Calculated properties

We ran r2SCAN meta-GGA on Si₅O₉Te (space group P2₁) and found that its volume is 16.3 Å³/atom.

We ran r2SCAN meta-GGA on wolframite-type scandium orthotantalate (space group P2/c) and found that its volume is 11.7 Å³/atom.

We ran r2SCAN meta-GGA on iron sesquioxide (space group C2/m) and found that its volume is 13.6 Å³/atom. In experiments on Fe2O3 (R-3c), the volume is 10.06 Å³/atom (diffraction).

We ran r2SCAN meta-GGA on LaPdAsO (space group P4/nmm) and found that its volume is 18.7 Å³/atom.

We ran r2SCAN+rVV10 on Ga₁₆V₂O₂₉ (space group P321) and found that its volume is 10.4 Å³/atom.

When GaSi₃C₃N (space group Pm) is calculated with r2SCAN meta-GGA, the volume is 10.5 Å³/atom.

We ran HSE06 hybrid DFT on Ca₃V₁₂O₂₉(BO₃) (space group P1) and found that its volume is 12.7 Å³/atom.

When Lu2Sc2O4(OH)2Se (space group R3m) is calculated with vdW-DF-cx, the volume is 12.3 Å³/atom.

We ran r2SCAN+rVV10 on Ca₂In₂AlAs₃Te (space group P6₃mc) and found that its volume is 26.8 Å³/atom.

We ran r2SCAN+D3 on Nb₂Sb₃S₄ (space group P2₁/m) and found that its volume is 22.5 Å³/atom.

When Cr3Ti2WO16 (space group P-1) is calculated with r2SCAN+rVV10, the volume is 12.8 Å³/atom.

We ran r2SCAN+rVV10 on Ni₄Sn₃Sb (space group Pmm2) and found that its volume is 16.8 Å³/atom.

We ran r2SCAN meta-GGA on La₅Sn₃ (space group P6₃/mcm) and found that its volume is 34.8 Å³/atom.

We ran r2SCAN meta-GGA on KLaMg₃TiSb₂TeO₁₅ (space group P3̄) and found that its volume is 12.8 Å³/atom.

We ran r2SCAN meta-GGA on Y₁₇Zr₂N₂₁ (space group C2/m) and found that its volume is 14.1 Å³/atom.

We ran r2SCAN+rVV10 on BeGa₂SnP₄ (space group I4̄) and found that its volume is 19.9 Å³/atom.

When Y₂GaTe (space group Cmcm) is calculated with r2SCAN+rVV10, the volume is 26.2 Å³/atom.

When SrCdHf2O6 (space group P42/nmc) is calculated with r2SCAN meta-GGA, the volume is 13.0 Å³/atom.

When AgCuReCl6 (space group R-3) is calculated with r2SCAN+rVV10, the volume is 21.9 Å³/atom.

When FeAsO₃(SO₄) (space group P3̄) is calculated with r2SCAN+U+rVV10, the volume is 11.1 Å³/atom.

When TiTa₆WP₈ (space group Cmm2) is calculated with r2SCAN meta-GGA, the volume is 15.5 Å³/atom.

When Ba₂SrIn₂O₆ (space group C2/m) is calculated with HSE06 hybrid DFT, the volume is 16.9 Å³/atom.

When PaFe₂Ga₂C (space group P4/mmm) is calculated with r2SCAN meta-GGA, the volume is 14.1 Å³/atom.

We ran r2SCAN+rVV10 on IrIn31Sb32 (space group Cm) and found that its volume is 34.4 Å³/atom.

We ran r2SCAN+rVV10 on Sb₇O₆F₃ (space group R3m) and found that its volume is 20.5 Å³/atom.

When Ir₄Si₃Te (space group P2₁/c) is calculated with r2SCAN meta-GGA, the volume is 16.9 Å³/atom.

We ran r2SCAN meta-GGA on CuTa₂₃N₁₂ (space group Pm) (non-spin-polarized) and found that its volume is 13.2 Å³/atom.

When BiCu24As7S32 (space group P-42m) is calculated with HSEsol, the volume is 18.0 Å³/atom.

We ran r2SCAN+rVV10 on ilmenite-type MgSnO3 (space group R-3) and found that its volume is 11.2 Å³/atom.

When CaNbF6 (space group R-3m) is calculated with r2SCAN meta-GGA, the volume is 18.9 Å³/atom.

We ran r2SCAN meta-GGA on ordered Mn₂Ge₀.₅Si₀.₅ (space group P2/m) and found that its volume is 13.6 Å³/atom.

When CsTh₂As₂P (space group P3̄m1) is calculated with r2SCAN meta-GGA, the volume is 32.4 Å³/atom.